Q: What does LDA give for NiO (R-3m, no. 166)?
A: The V/N is 8.4 Å^3/atom.
When NiO (Fm-3m) is measured, the volume is 9.12 Å³/atom (diffraction).

Task: estimate the optB88-vdW result for double perovskite Cs2NaInCl6 (-0.8% (001) biaxial strain) (remark: doubtful).
Answer: mh* (harmonic average over directions) 1.594 m0

Q: What does PBEsol+D3 give for ordered Cd0.25Mg0.75O (P3m1, no. 156) (sheared by +3.6% between the [0001] and [11-20] axes)?
A: The electron effective mass is 0.30 m0.

Task: estimate the SevenNet-l3i5 (machine-learned potential) result for AuBiSe4 (P2/m, no. 10).
Answer: bulk modulus B0 16 GPa